Computed values

We ran WC on CuFeSb in R3m and found that its electronic density of states near the Fermi level (within about 0.4 eV) is 0.640 states/eV per atom, its spin polarisation in the vicinity of the Fermi level is -15.02 % and its largest local spin magnetic moment μ_spin is 2.529 μB. As measured, CuFeSb (P4/nmm) has an ordered moment of 1.5 μB (for Fe, neutron powder diffraction).